Formula & Space group & Case & lab value & Functional & Remark & Result \\
\hline
tetragonal CeTi2Sn2Sb & P4mm & - & - & PBEsol & - & magnetic moment 0.16 μ_B/atom \\
zinc-blende MnSe & F-43m & - & - & RPBE & not the ground state & N(E) within ~0.2 eV of E_F 0.319 states/eV per atom; mean Fermi speed 1.878 10⁵ m/s; DOS spin polarization near E_F -35.43 %; largest local spin magnetic moment μ_spin 4.399 μB \\
trigonal ZrSi5C3Ge3 & P3m1 & - & - & PET-MAD-S 1.6 (machine-learned potential) & without LO-TO splitting & highest Γ-point phonon frequency 853 cm^-1 \\
NaPb & P4/mmm & - & - & r²SCAN & - & lowest optical-branch frequency at the BZ center (negative for an imaginary mode) 107.9 cm^-1 \\
413 MAX phase Ti4AlN3 & - & biaxial ε_∥ = -2%, (0001) plane & - & GFN1-xTB (tight binding) & - & strain energy E_s 9.842 meV per atom; mean in-plane normal stress in the tension-positive convention -8.031 GPa \\
monoclinic ZrPtS4 & P2/m & - & - & PBE+D3(BJ) & - & orientationally averaged effective hole mass (harmonic average) 0.530 m₀; isotropic shear modulus μ (Hill approximation) 25.65 GPa; aggregate Young's modulus Y (VRH) 63.87 GPa; Poisson's ratio ν_H in the Hill approximation 0.245 \\
orthorhombic TiGeSi & F222 & uniaxially strained by +3% along [001] & - & PET-OMat-S (machine-learned potential) & - & cell volume per atom 15.4 Å3/atom \\
monoclinic CsBiO2 & C2/c & - & - & PET-OMAD-S (machine-learned potential) & - & cell volume per atom 23.8 Å3/atom \\
orthorhombic SnSiO4 & C2221 & biaxial ε_∥ = -1%, (001) plane & - & PBEsol & - & cell volume per atom 15.9 Å3/atom \\
monoclinic Ga3AlO6 & Cm & uniaxially strained by -3.6% along [010] & Al0.5Ga1.5O3 (alloy, monoclinic beta, C2/m): band gap 5.15 eV (film, XPS energy loss onset) & PBE & - & calculated electronic band gap 2.60 eV \\
trigonal platinum dibismuthide & P31m & - & PtBi2 (Pa-3): volume 25.09 Å³/atom (diffraction) & SevenNet-l3i5 (machine-learned potential) & - & cell volume per atom 27.0 Å3/atom \\
monoclinic Ti2Cl3I3 & Pm & uniaxially strained by +1.5% along [010] & - & vdW-DF-cx & - & largest local spin magnetic moment μ_spin 0.001 μB; strain energy E_s 0.964 meV per atom; σ (uniaxial, tension positive) 0.871 GPa \\